First-principles data

titanium aluminum boride (Ti$_3$AlB$_2$) (P6$_3$/mmc) (on the lattice of Ti3AlC2) was studied in r2SCAN, where its D(E) averaged from about 0.4 eV below to about 0.4 eV above E$_F$ equals 0.579 states/eV per atom.
Within r2SCAN, SrGeTeS6 (P-31m) is found to have an atomic volume of 25.0 A^3/atom.
Pb2ZrHfO6 (Fm-3m) (on the lattice of Pb2ZrTiO6) was studied in PBEsol, where its average nearest-neighbor distance equals 2.176 Å and its mean distance between the hafnium site and the 6 closest atoms equals 2.005 Å.
Within PBE, MgPbSSe (R3m) (at 2 GPa) is found to have an atomic volume of 26.9 A^3/atom.
zirconium tantalum titanium silicide (ZrTaTi$_2$Si$_4$) (Pmmm) was studied in vdW-DF-cx (remark: doubtful: it includes the strain energy of another functional's geometry), where its ΔH$_f$ equals -0.50 eV atom⁻¹.
cesium cadmium mercury hydride (Cs$_2$CdHgH$_6$) (Fm$\bar{3}$m) was studied in PBE+SOC, where its ΔH$_f$ equals -0.10 eV atom⁻¹.
GaAlSe3 (R-3) was studied in PBEsol (remark: without LO-TO splitting), where its highest-frequency Γ mode without LO–TO splitting equals 312 cm^-1.
Within PET-OMAD-S (machine-learned potential), ordered Mg$_{0.4}$Zn$_{0.6}$O (Imm2) (-2.25% biaxial strain in the (001) plane, other dimensions held) is found to have a ΔE vs. the undeformed cell of 11.02 meV atom⁻¹ and an average in-plane stress (tensile positive) of -6.938 GPa.
platinum palladium nickel silicide (PtPd$_3$Ni$_2$Si$_3$) (Amm2) (+3% uniaxial strain along [100]) was studied in PET-OMat-S (machine-learned potential), where its atomic volume equals 13.5 A^3/atom.
hexagonal close-packed Zr (+3.38% shear strain between [0001] and [1-100]) was studied in PBEsol (remark: without LO-TO splitting), where its highest-frequency Γ mode without LO–TO splitting equals 168 cm^-1.
Within PET-MAD-S 1.6 (machine-learned potential), Ti$_2$Ba$_2$N$_3$F$_3$ (Cm) is found to have an atomic volume of 14.5 A^3/atom.
When Si3N4 (P63/m) at ambient pressure is measured, the volume is 10.40 Å³/atom (295 K, diffraction). Within SevenNet-l3i5 (machine-learned potential), willemite-II Si$_3$N$_4$ (I$\bar{4}$3d) (at 6 GPa) is found to have an atomic volume of 9.5 A^3/atom.
gold vanadium oxide (AuVO$_2$) (R$\bar{3}$m) (spins ferromagnetic) was studied in LDA, where its D(E) averaged from about 0.4 eV below to about 0.4 eV above E$_F$ equals 0.519 states/eV per atom, its spin polarization around the Fermi energy equals 49.60 % and its largest single-site spin moment (m$_{max}$) equals 0.910 μ_B.
Within PBE+U, GdV$_2$Fe$_{10}$ intermetallic (Immm) is found to have a lattice constant a of 4.680 Å, a lattice parameter b of 8.456 Å and a length of lattice vector c of 8.528 Å.
tin molybdenum sulfide (SnMoS$_4$) (P$\bar{6}$m2) (-0.75% biaxial strain in the (0001) plane) was studied in PBE+D3(BJ), where its atomic volume equals 19.2 A^3/atom.
Within LDA, ZrCu intermetallic (Pm$\bar{3}$m) is found to have a D(E) averaged from about 0.2 eV below to about 0.2 eV above E$_F$ of 1.287 states/eV per atom and a ⟨v$_F$⟩ of 3.227 10⁵ m/s.